Computed values

Q: What does rev-vdW-DF2 give for tetragonal BiFeO<sub>3</sub> (space group P4mm) (remark: not the ground state)?
A: The lattice constant a is 3.727 Å, the lattice constant c is 4.811 Å, the density is 7.774 g/cm³ and the mean distance to the nearest neighbour is 1.993 Å.
In experiments on BiFeO3 (rhombohedral R3c), the density is 8.33 g/cm³ (powder, X-ray density, XRD Rietveld).

Task: estimate the MS2 result for hexagonal CeNiAs (space group P6<sub>3</sub>/mmc) (remark: doubtful: it includes the strain energy of another functional's geometry).
Answer: formation energy -1.00 eV/atom

Task: estimate the HSE06@PBE result for orthorhombic Hf<sub>3</sub>ZrS<sub>8</sub> (space group Amm2).
Answer: computed smallest direct gap 1.764 eV

Task: estimate the DFT (r2SCAN) result for orthorhombic PtSi (-1.2% (001) biaxial strain).
Answer: density of states within about 0.2 eV of the Fermi level 0.235 states/eV per atom, energy relative to the unstrained cell 4.097 meV/atom and mean in-plane stress, positive in tension -3.549 GPa

Q: What does DFT-PBEsol give for Mn3NCl3 (space group Pm-3m)?
A: The formation energy is -0.28 eV/atom.

Q: What does revTPSS give for rhombohedral BaSrNI (space group R3m)?
A: The volume is 29.6 Å³/atom.

Q: What does PET-OMat-S (machine-learned potential) give for monoclinic LuScAl<sub>4</sub>O<sub>8</sub> (space group C2/m) (remark: without LO-TO splitting)?
A: The highest zone-center phonon frequency is 639 cm-1.

Q: What does PET-OMat-S (machine-learned potential) give for rhombohedral Sn<sub>2</sub>Si<sub>3</sub>Ge<sub>5</sub> (space group R3m) (-2.25% (11-20) biaxial strain)?
A: The volume is 24.2 Å³/atom.

Q: What does PET-OMAD-S (machine-learned potential) give for PbFCl-type LaOCl (+3% (100) biaxial strain)?
A: The volume is 20.4 Å³/atom.
As measured, unstrained LaOCl (P4/nmm) has a volume of 19.46 Å³/atom (diffraction).

Task: estimate the PET-MAD-S 1.6 (machine-learned potential) result for trigonal TiSiC<sub>2</sub> (space group P3m1) (remark: without LO-TO splitting).
Answer: highest zone-center phonon frequency 874 cm-1

Task: estimate the PET-OMAD-S (machine-learned potential) result for Hg3SSeTe (space group Imm2).
Answer: formation energy -0.16 eV/atom

Q: What does RPBE give for monoclinic HfWO<sub>5</sub> (space group Pm)?
A: The computed band gap is 0.76 eV.